First-principles data

Crystal & Space group & System & Method & Remark & Result & experimental value \\
\hline
V$_{5}$W$_{3}$ & Cmmm, orthorhombic & - & DFT-r2SCAN & - & volume 14.2 Å³ per atom & - \\
WVSiGe & Pmm2 & - & DFT (LDA) & doubtful: it includes the strain energy of another functional's geometry & energy of formation -0.09 eV per atom & - \\
W5MoN6 & P3m1 & - & DFT (LDA) & - & volume 11.4 Å³ per atom & - \\
Nb$_{2}$FePtSn$_{2}$ & I$\bar{4}$2d, tetragonal & - & PET-OMat-S (machine-learned potential) & - & elastic constant C44 62.07 GPa; Poisson's ratio (Hill average) 0.329; longitudinal speed of sound in a polycrystal 5.113 km/s; transverse speed of sound in a polycrystal 2.581 km/s; elastic Debye temperature 321.5 K & - \\
Cu2InGa & P4/mmm & - & MACE-MPA-0 (machine-learned potential) & - & energy of formation 0.06 eV per atom & - \\
Sr$_{6}$Te$_{3}$S$_{2}$Se & C2, monoclinic & - & PET-OMAD-S (machine-learned potential) & - & transverse speed of sound in a polycrystal 2.360 km/s; elastic Debye temperature 246.2 K & - \\
In5PAs3Sb & Imm2 & - & DFT-PBEsol & - & lowest optical phonon at the zone centre (negative if imaginary) 34.78 cm⁻¹ & - \\
6H-SiC & P6$_{3}$mc, hexagonal & (0001) plane strained biaxially by +1.6% & MEAM (force field) & - & volume 10.6 Å³ per atom & unstrained SiC (6-layer polytype, P63mc): volume 10.36 Å³/atom (diffraction) \\
KTlSeS & Ima2, orthorhombic & - & PET-MAD-S 1.6 (machine-learned potential) & - & volume 28.1 Å³ per atom & - \\
CaNbNO$_{2}$ & P4mm, tetragonal & - & DFT-HSE06 & - & energy of formation -2.38 eV per atom & - \\
W$_{3}$Si$_{2}$ & P4/mbm, tetragonal & - & DFT-r2SCAN & - & calculated band gap 0.00 eV & - \\
InGa$_{2}$Al$_{3}$Sb$_{6}$ & P3m1, trigonal & (11$\bar{2}$0) plane strained biaxially by -1% & DFT-r2SCAN & - & lowest optical phonon at the zone centre (negative if imaginary) 28.99 cm⁻¹ & - \\